Calculations on RuNdSi in P4/nmm with DFT-r2SCAN (remark: 4f levels left out) yield a calculated bandgap of 0.00 eV.

With DFT-HSE06, we obtain for GdCmO3 in P-3m1 a calculated bandgap of 4.80 eV.

With DFT-HSE06, we obtain for Pb2SI2 in P-4m2 a calculated bandgap of 1.77 eV.

Calculations on Li2MgFeH6 in P-3m1 with DFT-HSE06 yield a calculated bandgap of 3.47 eV.

With r2SCAN+rVV10, we obtain for manganese disulphide in Pnnm a calculated bandgap of 0.00 eV. In experiments on MnS2 (Pa-3), the band gap is 2.0 eV (approximate value quoted from Zhou et al.).

With DFT-HSE06, we obtain for RbGaSn2S6 in P1 a calculated bandgap of 3.05 eV.

Calculations on Ne2MoS2 in P3m1 with GW (G0W0 from r2SCAN) yield a calculated bandgap of 2.40 eV.

Calculations on BaGeH3 in C2 with DFT-HSE06 yield a calculated bandgap of 1.88 eV.

With DFT-r2SCAN, we obtain for Al2Ca3Si2 in Immm a calculated bandgap of 0.00 eV.

With DFT-HSE06, we obtain for LaGa2B3O9 in P321 a calculated bandgap of 6.24 eV.

With DFT-PBE, we obtain for I in P3121 a calculated bandgap of 1.06 eV. Experimentally, I2 (orthorhombic) has a band gap of 1.3 eV (approximate value).

With DFT-HSE06, we obtain for Mn4P2S in I-4m2 a calculated bandgap of 0.97 eV.